DFT results

HSE06 gives ordered In0.6Al0.4Sb0.6As0.4 (#8) (+1% isotropic strain within the (001) plane) a calculated smallest direct gap of 0.767 eV, an energy relative to the unstrained cell of 1.739 meV/atom and a mean in-plane stress, positive in tension of 0.936 GPa.
HSE06 gives CaBSbO5 (P3121) a calculated smallest direct gap of 3.184 eV.
HSE06 gives Rb2Li2HfTe4 (#12) a calculated smallest direct gap of 1.150 eV.
PBEsol gives K2Li2HfS4 (#12) ([010], [001] shear strain component = +3.38%) a calculated smallest direct gap of 1.381 eV.
evGW0@r²SCAN gives C10H10Br4N2Pt (#12) (lattice fixed to that of C10H10Cl4N2Pt) a calculated smallest direct gap of 2.792 eV.
DD-RSH-CAM gives C4H3F2N (Pbca) (at 1 GPa) a calculated smallest direct gap of 6.571 eV.
DD-RSH-CAM gives C5H5Cl3GaN (#14) a calculated smallest direct gap of 6.975 eV.
r²SCAN gives ordered PbMgS0.5Se1.5 (#156) a calculated smallest direct gap of 1.796 eV.
HSE06 gives CdGa4As4Se (#160) a calculated smallest direct gap of 1.187 eV.
r²SCANh gives Mg2ZnS2Se (#36) a calculated smallest direct gap of 3.990 eV.
HSE06 predicts that Cs2Li2HfS4 (#21) has a calculated smallest direct gap of 4.478 eV and a hole mass (harmonic mean over directions) of 1.321 m_e.
PBEsol predicts that Cs2Rb2KCuBi2 (#166) has a calculated smallest direct gap of 0.473 eV.
PBEsol predicts that ordered AgAlS1.5Te0.5 (#5) has a calculated smallest direct gap of 1.443 eV.
PBEsol+D3 predicts that Ba5Bi2OTe (#123) has a calculated smallest direct gap of 0.278 eV.
CAM-B3LYP predicts that CoPSe (#198) has a calculated smallest direct gap of 4.793 eV.
Measurements on unstrained CdS (P63mc) find a band gap of 2.42 eV. HSE06@PBE predicts that wurtzite CdS (-2% isotropic strain within the (10-10) plane) has a calculated smallest direct gap of 2.123 eV.